Calculated properties

Crystal; Symmetry; Case; Functional; Remark; Result; experiment
Li₂BiGaO₄; P3̄m1, #164; -; GGA-PBEsol; -; formation enthalpy -1.5 eV per atom; -
ordered PtSi₀.₂₅Ge₀.₇₅; Pm, #6; -; MACE-MPA-0 (machine-learned potential); without LO-TO splitting; highest phonon wavenumber at q = 0 (without LO–TO splitting) 339 cm-1; -
Mn₂Ni₄ZnGe; C2/m, #12; +2.4% uniaxial strain along [001]; GGA-PBEsol; -; mean atomic volume 12 Å³ per atom; -
ordered YCI₀.₅Br₀.₅; -; two-dimensional crystal; r²SCAN; doubtful; workfunction 4.5 eV; -
Pb3ZrTi2O9; P4mm; +2.4% uniaxial strain along [001]; GGA-PBE; -; mean ε_trans -0.474 %; -
Ag₃Pd₃Sb₂; I4̄m2, #119; -; MACE-MPA-0 (machine-learned potential); -; lowest zone-center optical phonon frequency (negative if imaginary) 50.23 cm-1; -
TlI; -; two-dimensional crystal, +3% biaxial strain in its plane; SCAN; -; E_vac − E_CBM 2.5 eV; -
10H-SiC; P3m1, #156; -1% uniaxial strain along [0001]; GFN1-xTB (tight binding); -; "hole conductivity effective mass (directional harmonic mean) 0.901 mₑ; ΔE vs. the undeformed cell 1.520 meV atom⁻¹; applied uniaxial stress (σ > 0 for tension) -4.318 GPa"; unstrained SiC (phase not stated): hole mass 1 m_e
Pb₂SnTiO₆; P4/mmm, #123; at 3 GPa; GGA-PBEsol; -; "length of lattice vector a 3.988 Å; length of lattice vector c 7.925 Å; density 8.920 g/cm3; average nearest-neighbor distance 2.121 Å; shortest Sn nearest-neighbour distance 1.994 Å; longest Sn bond length in the first coordination shell 2.055 Å"; -
InTe; C2/m; -; PBE+D3(BJ); -; mean atomic volume 31 Å³ per atom; InTe (Fm-3m): volume 29.22 Å³/atom (diffraction)
NaSbO3; Pm-3m; -; GGA-PBEsol; -; "DOS within ~0.2 eV of E_F 0.196 states/eV per atom; energy relative to the Pnma phase 93.21 meV atom⁻¹"; -
ordered In₀.₅Ga₁.₅O₃; R32, #155; -; GGA-PBE; doubtful: it includes the strain energy of another functional's geometry; energy relative to the R3 ordering 0.526 meV atom⁻¹; -
AgSbS2; Pmmm; +0.8% biaxial strain in the (001) plane; PET-OMat-S (machine-learned potential); -; "ΔE vs. the undeformed cell 0.491 meV atom⁻¹; ⟨σ_∥⟩ (tension positive) 0.388 GPa"; -
TiHfO4; Cmmm; -; LDA; -; average electron effective mass 0.92 mₑ; -
Dy₂Co₇BC₂; P6/mmm, #191; -; GGA-PBE; -; mean atomic volume 11 Å³ per atom; -
Ga2AsBi; P3m1; -2% uniaxial strain along [1-100]; GGA-PBE; -; mean ε_trans 0.503 %; -
h-BN; P6₃/mmc, #194; +1% uniaxial strain along [1-100]; vdW-DF-cx; -; lowest zone-center optical phonon frequency (negative if imaginary) 56.60 cm-1; -
ZrSnSSe₃; -; two-dimensional crystal, +3.6% uniaxial strain along a shortest lattice vector, other dimensions held; HSE03; doubtful: so small a gap may close between the k-points; computed band-gap energy 0.1 eV; -
Li₃BiTe₄; I4̄2m, #121; -; PET-OMAD-S (machine-learned potential); -; mean atomic volume 32 Å³ per atom; -
Hf₂Ti₃B₂C₃; Cm, #8; +1% biaxial strain in the (010) plane; LDA; -; computed band-gap energy 0.0 eV; -
B2 TiFe; -; -; LDA; -; "DOS within ~0.2 eV of E_F 0.324 states/eV per atom; average Fermi velocity 4.486 10⁵ m/s"; -
Pb₂AlTaO₆; P4/mmm, #123; -; SevenNet-l3i5 (machine-learned potential); -; "Voigt–Reuss–Hill shear modulus 95.13 GPa; E_VRH 240.7 GPa; elastic stiffness constant C11 313.1 GPa; elastic stiffness constant C12 104.1 GPa; elastic stiffness constant C13 112.3 GPa; elastic stiffness constant C33 259.7 GPa"; -
IrO₂; P4₂/mnm, #136; -; GGA-PBEsol; -; formation enthalpy -0.9 eV per atom; formation enthalpy -249.4 kJ/mol
Zn₆S₅Se; P4̄m2, #115; -; GGA-PBE; -; computed E_g (direct) 1.977 eV; -